[MACE-MPA-0 (machine-learned potential)] Sc2BiAlO6 in No. 146: cell volume per atom = 12.0 Å³/atom
[PET-OMAD-S (machine-learned potential)] KNCO in No. 160: cell volume per atom = 19.9 Å³/atom
[DFT (r2SCAN)] zirconium titanate in No. 11, pressurized to 3 GPa (remark: doubtful: the cell's symmetry or starting geometry may have kept it from a lower structure): cell volume per atom = 10.9 Å³/atom
[MACE-MPA-0 (machine-learned potential)] BaLa3As3S in No. 187: cell volume per atom = 34.5 Å³/atom
[SevenNet-0 (machine-learned potential)] SnSiO4 in No. 65, (001) biaxial strain, ε = -2%: cell volume per atom = 10.0 Å³/atom
[PET-OMAD-S+D3(BJ) (machine-learned potential)] LiSbO3 in R-3: cell volume per atom = 11.0 Å³/atom [measured: LiSbO3 (Pnna): volume = 10.78 Å³/atom (diffraction)]
[PET-OMat-S (machine-learned potential)] ScIn2AlN4 in No. 47: cell volume per atom = 11.6 Å³/atom
[DFT (r2SCAN)] MgCdS2 in No. 156, ε_[1-100] = -0.5%, uniaxial: cell volume per atom = 24.0 Å³/atom
[DFT (PBEsol)] Li3WBr6 in No. 225: cell volume per atom = 26.5 Å³/atom
[DFT (PBEsol)] Mo6SbS8 in No. 148, (0001) biaxial strain, ε = +1.5%: cell volume per atom = 18.1 Å³/atom
[PET-OMat-S (machine-learned potential)] SnGe5Si10 in P1: cell volume per atom = 22.2 Å³/atom
[MACE-MPA-0 (machine-learned potential)] Ba2LaCu2InO7 in No. 25: cell volume per atom = 15.4 Å³/atom
[DFT (PBE)] IrPt in No. 221: cell volume per atom = 15.4 Å³/atom
[PBE+D3] Al3As2Sb in No. 156, (11-20) biaxial strain, ε = -3%: cell volume per atom = 24.2 Å³/atom
[PET-OMat-S+D3(BJ) (machine-learned potential)] Mg2ZnO3 in No. 164, ε_[0001] = -0.8%, uniaxial: cell volume per atom = 9.5 Å³/atom
[DFT (PBEsol)] Ge5Si9 in No. 160, (10-10) biaxial strain, ε = +0.5%: cell volume per atom = 21.1 Å³/atom
[GFN1-xTB (tight binding)] boron nitride in No. 187, pressurized to 0.5 GPa: cell volume per atom = 8.9 Å³/atom [measured: BN (F-43m) at ambient pressure: volume = 5.91 Å³/atom (diffraction)]
[MACE-MPA-0 (machine-learned potential)] SnGe3Si2N8 in No. 6, ε_[100] = -1%, uniaxial: cell volume per atom = 12.5 Å³/atom
[PBE+D3(BJ)] WMo3S3Se5 in No. 156, (0001) biaxial strain, ε = +1.6%: cell volume per atom = 19.3 Å³/atom
[PET-OMat-S (machine-learned potential)] Sr2HfMnO6 in No. 123 (remark: not the ground state): cell volume per atom = 13.1 Å³/atom
[DFT (PBEsol)] AgSe3 in No. 229: cell volume per atom = 20.4 Å³/atom
[PET-MAD-S 1.6 (machine-learned potential)] CuAu-ordered InGaSb2 in P-4m2: cell volume per atom = 31.9 Å³/atom
[PET-OMat-S+D3(BJ) (machine-learned potential)] Al2SeS in No. 8: cell volume per atom = 22.9 Å³/atom
[GFN1-xTB (tight binding)] W2S3Se in No. 6: cell volume per atom = 17.3 Å³/atom